the potassium gallium germanide KGaGe in P63/mmc was studied in r2SCAN+rVV10, where its cell volume per atom equals 27.4 Å³/atom.
Within r²SCAN, Na2Zn(CO3)2 in R-3 is found to have a cell volume per atom of 10.4 Å³/atom.
the yttrium palladium antimonide YPdSb in F-43m was studied in HSE06+D3, where its cell volume per atom equals 22.4 Å³/atom.
When KSbSe2 (P-1) is measured, the volume is 30.48 Å³/atom (diffraction). Within r2SCAN+rVV10, KSbSe2 in C2/c is found to have a cell volume per atom of 32.1 Å³/atom.
the actinium hydride AcH2 in Fm-3m was studied in r²SCAN, where its cell volume per atom equals 17.3 Å³/atom.
Within r2SCAN+D4, YOBr in C2/m is found to have a cell volume per atom of 23.1 Å³/atom.
In the lab, PtHg (P4/mmm) shows a volume of 16.88 Å³/atom (diffraction). PtHg in P4/mmm was studied in r²SCAN, where its cell volume per atom equals 17.6 Å³/atom.
Within r²SCAN, the zirconium silver hydride Zr2AgH2 in I4/mmm is found to have a cell volume per atom of 13.6 Å³/atom.
Within r²SCAN, the erbium nickel hydride ErNiH3 in Pm-3m is found to have a cell volume per atom of 8.4 Å³/atom.
Within r²SCAN, the thallium gallium fluoride Tl3GaF6 in Fm-3m is found to have a cell volume per atom of 18.1 Å³/atom.
Within r2SCAN+rVV10, Zn3BeTe4 in P-43m is found to have a cell volume per atom of 26.6 Å³/atom.
In experiments on Li2TiF6 (P42/mnm), the volume is 10.64 Å³/atom (diffraction). Within r2SCAN+rVV10, trirutile-type Li2TiF6 is found to have a cell volume per atom of 10.3 Å³/atom.
Within r²SCAN, Au2ZrAl in Fm-3m is found to have a cell volume per atom of 18.1 Å³/atom.
When CsPbBr3 (Pnma) is measured, the volume is 39.83 Å³/atom (diffraction). Within r2SCAN+rVV10, the cesium lead bromide CsPbBr3 in Cmcm is found to have a cell volume per atom of 37.2 Å³/atom.
Within r²SCAN, the cerium aluminum silicide CeAlSi2 in P-3m1 is found to have a cell volume per atom of 20.8 Å³/atom.
In the lab, NaZnSb (P4/nmm) shows a volume of 24.61 Å³/atom (diffraction). the sodium zinc antimonide NaZnSb in P4/nmm was studied in r²SCAN, where its cell volume per atom equals 24.2 Å³/atom.
Within r2SCAN+rVV10, the protactinium arsenide PaAs in Fm-3m is found to have a cell volume per atom of 23.9 Å³/atom.
In experiments on Ba2LaNbO6 (C2/m), the volume is 15.61 Å³/atom (300 K, diffraction). the barium lanthanum niobium oxide Ba2LaNbO6 in C2/m was studied in r²SCAN, where its cell volume per atom equals 16.2 Å³/atom.
Experimentally, RbScO2 (P63/mmc) has a volume of 14.63 Å³/atom (diffraction). the rubidium scandium oxide RbScO2 in P63/mmc was studied in r²SCAN, where its cell volume per atom equals 14.6 Å³/atom.
Within r²SCAN, intermetallic CeIn in Pmmm is found to have a cell volume per atom of 28.6 Å³/atom.
Measurements on RbLuSe2 (R-3m) find a volume of 29.06 Å³/atom (153 K, diffraction). the rubidium lutetium selenide RbLuSe2 in R-3m was studied in r2SCAN+rVV10, where its cell volume per atom equals 29.1 Å³/atom.
Within r²SCAN, NaTlSe2 in R-3m is found to have a cell volume per atom of 25.4 Å³/atom.
beta″-MgAl3 was studied in r²SCAN, where its cell volume per atom equals 17.3 Å³/atom.
Within r2SCAN+rVV10, Ca2SbI in R-3m is found to have a cell volume per atom of 34.2 Å³/atom.